Calculated properties

When alpha-Sn (space group Fd-3m) (-1.5% biaxial strain in the (001) plane) is calculated with LDA (remark: without LO-TO splitting), the highest zone-center phonon is 198 cm⁻¹. When Sn (alpha (diamond cubic), Fd-3m) is measured, the highest zone-centre phonon is 196.7 cm⁻¹ (film, 300 K, Raman mapping). We ran PET-OMat-S (machine-learned potential) on GaAl2AsSb2 (space group Imm2) (at 3 GPa) (remark: without LO-TO splitting) and found that its highest zone-center phonon is 361 cm⁻¹.